Simulation summary

Bi2Ir in Fm-3m
functional: optB88-vdW
cell volume per atom: 26.1 Å³ per atom

CdAs2 in I4122
functional: r2SCAN meta-GGA
cell volume per atom: 25.4 Å³ per atom

Y4AsBiSb2 in Cmmm, biaxial ε_∥ = -1.2%, (001) plane
functional: HSE06 hybrid DFT
cell volume per atom: 28.3 Å³ per atom

TaMo2 in Fd-3m
functional: HISS
cell volume per atom: 16.7 Å³ per atom

Mo3Cr in Immm, biaxial ε_∥ = +2%, (001) plane
functional: DFT (PBEsol)
cell volume per atom: 14.7 Å³ per atom

alpha-AlF3 in R-3c
functional: DFT (PBEsol)
cell volume per atom: 11.0 Å³ per atom
experiment: volume 10.90 Å³/atom (diffraction)

NaK2Cl3 in I4/mmm
functional: PET-OMat-S (machine-learned potential)
cell volume per atom: 29.7 Å³ per atom

Mg2Si in Fm-3m, uniaxial strain ε = +2.4% along [001]
functional: HSE06 hybrid DFT
cell volume per atom: 21.6 Å³ per atom
experiment: unstrained Mg2Si (Fm-3m): volume 21.22 Å³/atom (diffraction)

AsSeF in P21/m
functional: rVV10
cell volume per atom: 21.4 Å³ per atom

ZrSnO4 in Cmmm, 1 + 1 superlattice
functional: r2SCAN meta-GGA
cell volume per atom: 12.5 Å³ per atom

Ba2LaTaO6 in R-3, -3% biaxial strain in the (0001) plane
functional: PET-OMat-S (machine-learned potential)
cell volume per atom: 16.2 Å³ per atom

Ru2ZnAl3 in Cmmm
functional: DFT (PBEsol)
cell volume per atom: 13.5 Å³ per atom

YLuO3 in Pnma, +3% biaxial strain in the (001) plane
functional: DFT (PBEsol)
cell volume per atom: 13.7 Å³ per atom

Ni3SnN in Pm-3m
functional: HISS
cell volume per atom: 11.3 Å³ per atom

Nb2H in C222
functional: vdW-DF-cx
cell volume per atom: 12.8 Å³ per atom

BiTeCl in P63mc
functional: rev-vdW-DF2
cell volume per atom: 33.0 Å³ per atom

VTiCN in R3m, under an applied pressure of 7.5 GPa
functional: AM05
cell volume per atom: 8.9 Å³ per atom

ordered Hf0.5Ti0.5Se2 in C2/c
functional: r²SCAN+rVV10
cell volume per atom: 23.7 Å³ per atom

BaPbNb2O6 in Fm-3m, under an applied pressure of 7.5 GPa
functional: SOGGA
cell volume per atom: 12.8 Å³ per atom

TeSe2 in R-3m, biaxial ε_∥ = +2%, (0001) plane
functional: r²SCAN+D3(BJ)
cell volume per atom: 28.5 Å³ per atom

Fr2CsBiH2F4 in I4/mmm
functional: HSE06 hybrid DFT
cell volume per atom: 26.4 Å³ per atom

LaGe2TaO8 in I-4m2
functional: r2SCAN meta-GGA
cell volume per atom: 12.7 Å³ per atom

wurtzite BeO in P63mc, -0.75% uniaxial strain along [0001]
functional: r2SCAN meta-GGA
cell volume per atom: 6.8 Å³ per atom
experiment: unstrained BeO (P63mc): volume 6.90 Å³/atom (diffraction)

CN in Pnnm
functional: r²SCAN+D3(BJ)
cell volume per atom: 6.1 Å³ per atom